PBEsol predicts that the (100) surface of Sn5As4P [I4/mmm] (4.0 Å film) has an E_surf of 0.5 J/m².

HSE06 predicts that Au4Si (001) [C222_1, No. 20] (7.8 Å slab) (remark: doubtful: it includes the strain energy of another functional's geometry) has an E_surf of 0.9 J/m².

r2SCAN predicts that a Ni(V) center in MgVO3 [Cmcm, No. 63] (1 in every 6 substituted) has a net spin magnetisation per cell of 7 μ_B and a max. atomic spin moment m_s of 1.856 μ_B.

PBEsol gives Cd2ZnSe3 (11-20) [P3m1, No. 156] (8.4 Å slab) an E_surf of 0.3 J/m².

LDA predicts that TiCoGa2 [Cmcm] has an electronic density of states near the Fermi level (within about 0.2 eV) of 0.562 states/eV per atom.

PBEsol predicts that Mg substituting for Bi (site 1 of 2) in BiTaO4 [P-1] (1 in 4) has a net spin magnetisation per cell of 0.992 μ_B and a max. atomic spin moment m_s of 0.179 μ_B.

r2SCAN gives the (11-20) surface of VWTaC3 [P3m1] (9.2 Å film) an E_surf of 2.8 J/m².

HSE06 predicts that SrCu3 (11-20) [R-3m, No. 166] (4.2 Å slab) (remark: doubtful: it includes the strain energy of another functional's geometry) has an E_surf of 0.8 J/m².

r2SCAN predicts that a Sn(As) center in La5In2As [I4/mcm, No. 140] (1 in every 4 substituted) has a cell length a of 8.813 Å, a lattice parameter c of 12.88 Å, a doped-site bond distance d_avg, averaged over the 10 nearest neighbours of 3.483 Å and a volumetric strain based on volume per atom of 1.511 %.

HSE06 gives BaCuO2 (barium cuprate) [P4/mmm, No. 123] an electronic density of states near the Fermi level (within about 0.4 eV) of 0.151 states/eV per atom, a G_H of 59.84 GPa, an E_Hill of 151.5 GPa, an elastic stiffness constant C11 of 197.0 GPa, an elastic stiffness constant C12 of 99.66 GPa and an elastic stiffness constant C13 of 52.84 GPa.

r2SCAN gives La3Zn8GaIn3 [P1] (close pair) a shortest Ga···Ga pair distance d_min of 2.641 Å.

HSE06 gives TiWSi [Pnma] an electronic density of states near the Fermi level (within about 0.4 eV) of 0.344 states/eV per atom.

r2SCAN+D3(BJ) predicts that a nanosheet of WMo3ReS10 [Cm, No. 8] (2 layers thick) has a cleavage energy E_cl of 0.5 J/m².

PET-OMAD-S (machine-learned potential) gives a P(Se) center (site 4 of 6) in Pt5Se6Te4 [P3m1, No. 156] (1 in every 18 substituted) (remark: doubtful: it includes the strain energy of another functional's geometry) a substitution energy of 0.1 eV.

PBEsol gives a sheet of ZrTi3Te8 a workfunction of 4.9 eV.

HSE06 predicts that a Si(P) center in In3GaPSb3 [R3m, No. 160] (1 in every 4 substituted) (remark: doubtful: it includes the strain energy of another functional's geometry) has a substitution energy of 1.3 eV.

MACE-MPA-0 (machine-learned potential) gives the (110) surface of Ca3Mg4La [P4/mmm] (8.3 Å film) an E_surf of 0.6 J/m².

SevenNet-l3i5 (machine-learned potential) predicts that K2CuCoH6 [P-3m1, No. 164] has a G_H of 14.29 GPa, an E_Hill of 36.06 GPa, an elastic stiffness constant C11 of 38.72 GPa, an elastic stiffness constant C12 of 12.02 GPa, an elastic stiffness constant C13 of 7.84 GPa and an elastic stiffness constant C33 of 115.7 GPa.

r2SCAN predicts that a Ti(Sr) center in SrCu2O3 [Cmmm, No. 65] (1 in every 6 substituted) has a spin polarization near the Fermi level of -37.69 % and a max. atomic spin moment m_s of 0.576 μ_B.

LDA predicts that Ti3Ni (001) [Cmcm, No. 63] (6.1 Å slab) (remark: doubtful: it includes the strain energy of another functional's geometry) has an E_surf of 2.4 J/m².

PBEsol predicts that Cr2ZrS4 [C2/m, No. 12] has an average volume per atom of 17 Å3/atom.

DD-RSH-CAM predicts that Se [P212121] has a calculated largest energy gap near the Fermi level of 2.621 eV and a calculated E_gap (HOMO-LUMO) of 2.621 eV. As measured, Se (hexagonal tellurium structure) has a band gap of 1.8 eV (298 K).

r2SCAN gives CaLaPt4 [F-43m] an electronic density of states near the Fermi level (within about 0.4 eV) of 0.565 states/eV per atom.

PBEsol predicts that Zr8CrFe2Pt [C222] has a ρ of 8.063 g cm⁻³, an average nearest-neighbor distance of 2.688 Å, a cell length a of 5.592 Å, a b of 8.997 Å, a lattice parameter c of 8.912 Å and an average bond length from Fe to its 10 closest atoms of 2.733 Å.

r2SCAN+SOC gives an Y(V) center in D022 vanadium trialuminide [I4/mmm, No. 139] (1 in every 9 substituted) an electronic density of states near the Fermi level (within about 0.4 eV) of 0.287 states/eV per atom.

MACE-MPA-0+D3(BJ) (machine-learned potential) predicts that Sc4In3N7 [R3, No. 146] has a G_H of 120.2 GPa, an E_Hill of 298.0 GPa, an elastic stiffness constant C11 of 362.4 GPa, an elastic stiffness constant C12 of 113.0 GPa, an elastic stiffness constant C13 of 102.7 GPa and an elastic stiffness constant C33 of 354.3 GPa.

TM gives a Bi(Sb) center in Ti6InSb2 [P-62m, No. 189] (x_Bi = 16.7%) an electronic density of states near the Fermi level (within about 0.4 eV) of 0.798 states/eV per atom.

SevenNet-l3i5+D3(BJ) (machine-learned potential) predicts that the (100) surface of Rb2NaZrOF5 [I4mm] (9.2 Å film) has an E_surf of 0.5 J/m².

HSEsol gives a nanosheet of Hf2TaSe6 [R-3, No. 148] (2 layers thick) a workfunction of 5.0 eV.

HSE06 gives a Bi(Ca) center in CaSnO3 (calcium metastannate) [Pnma, No. 62] (1 in every 8 substituted) a calculated largest energy gap near the Fermi level of 3.151 eV and a calculated E_gap (HOMO-LUMO) of 0.000 eV. As measured, undoped CaSnO3 (Pnma) has a band gap of 4.6 eV (powder, diffuse reflectance).

MS0 predicts that an O(i)⁰ center in Ca2ScPt4Si3 [C222, No. 21] (30-site supercell, all Δμ = 0 relative to the elemental phases) (remark: doubtful: it includes the strain energy of another functional's geometry) has an E_f of -3.1 eV.

AM05 predicts that an Ir(W) center in WO3 (tungstia) [P-42_1m, No. 113] (1 in every 8 substituted) (remark: doubtful: it includes the strain energy of another functional's geometry) has a substitution energy of 7.4 eV.